Simulation summary

## InAl3SbAs3 (#156), in the unit cell of GaAl3SbAs3
r2SCAN results
lowest optical phonon at the zone centre (negative if imaginary): 40.41 cm⁻¹

## NbGe2 (P6222)
HSE06 results
computed band gap: 0.00 eV
lab value: band gap 0 eV (a metal, no gap)